DFT results

Task: estimate the r²SCAN result for LaTeI (P4/nmm).
Answer: cell volume per atom 35.0 Å3/atom

In experiments on KNbO3 (P4mm), the volume is 12.98 Å³/atom (diffraction).
Q: What does r²SCAN give for KNbO<sub>3</sub> (No. 148)?
A: The cell volume per atom is 15.2 Å3/atom.

In experiments on unstrained BaSiF6 (R-3m), the volume is 13.08 Å³/atom (diffraction).
Q: What does PET-MAD-S 1.6 (machine-learned potential) give for BaSiF<sub>6</sub> (No. 225) (+1.5% biaxial strain in the (001) plane)?
A: The cell volume per atom is 20.2 Å3/atom.

In the lab, GaP (F-43m) shows a volume of 20.24 Å³/atom (diffraction).
Task: estimate the GGA-PBEsol result for rock salt GaP.
Answer: cell volume per atom 16.5 Å3/atom

Task: estimate the r²SCAN result for ordered InAs<sub>0.4</sub>Sb<sub>0.6</sub> (No. 44).
Answer: cell volume per atom 32.4 Å3/atom

Q: What does r²SCAN give for Y2RuZn2 (I4/mmm)?
A: The cell volume per atom is 20.1 Å3/atom.

Task: estimate the GGA-PBEsol result for Ca<sub>4</sub>SSe<sub>2</sub>Te (No. 115).
Answer: cell volume per atom 31.8 Å3/atom

Q: What does LDA give for NaMgBN<sub>2</sub> (No. 119)?
A: The cell volume per atom is 14.3 Å3/atom.

Q: What does AM05 give for KAgMgS<sub>2</sub> (No. 13)?
A: The cell volume per atom is 25.5 Å3/atom.

Task: estimate the r²SCAN result for HfZr<sub>2</sub>SiC<sub>4</sub> (No. 156).
Answer: cell volume per atom 14.8 Å3/atom

Task: estimate the MS0 result for ZnSc2SnN4 (I-4).
Answer: cell volume per atom 14.2 Å3/atom

Task: estimate the MACE-MPA-0 (machine-learned potential) result for ZrCo<sub>2</sub>P<sub>2</sub> (No. 139).
Answer: cell volume per atom 12.7 Å3/atom

Q: What does GGA-PBEsol give for CdZnSSe (No. 160) (-4.5% uniaxial strain along [0001])?
A: The cell volume per atom is 23.1 Å3/atom.

Task: estimate the r²SCAN+rVV10 result for Ba<sub>2</sub>CuO<sub>3</sub> (No. 71) (+1% uniaxial strain along [001]).
Answer: cell volume per atom 16.8 Å3/atom

Experiment gives Ni3Se2 (R32) a volume of 15.22 Å³/atom (diffraction).
Q: What does r²SCAN give for heazlewoodite-type Ni<sub>3</sub>Se<sub>2</sub>?
A: The cell volume per atom is 14.9 Å3/atom.

Q: What does r²SCAN give for ordered NbSe<sub>0.75</sub>S<sub>0.25</sub> (No. 187)?
A: The cell volume per atom is 17.4 Å3/atom.

Q: What does r²SCAN give for Cs3NaS (Pm-3m)?
A: The cell volume per atom is 65.1 Å3/atom.

Task: estimate the GGA-PBEsol result for MgY<sub>2</sub>Ag (No. 225).
Answer: cell volume per atom 24.6 Å3/atom

Q: What does LDA give for ordered Zn<sub>0.25</sub>Hg<sub>0.75</sub>Te (No. 38)?
A: The cell volume per atom is 32.2 Å3/atom.

Task: estimate the PET-OMat-S (machine-learned potential) result for Fe5Ir (Cmmm).
Answer: cell volume per atom 12.4 Å3/atom

Q: What does vdW-DF2 give for HfCu<sub>4</sub>Zn (No. 216)?
A: The cell volume per atom is 15.0 Å3/atom.

Task: estimate the LDA result for Sr2RuAgN (P4/mmm).
Answer: cell volume per atom 20.9 Å3/atom

Task: estimate the r²SCAN+SOC result for Sn<sub>7</sub>Ge<sub>3</sub>PbSi (No. 156) (at 3 GPa).
Answer: cell volume per atom 29.5 Å3/atom

Task: estimate the PET-MAD-S 1.6 (machine-learned potential) result for TiSn<sub>3</sub>S<sub>8</sub> (No. 166).
Answer: cell volume per atom 22.9 Å3/atom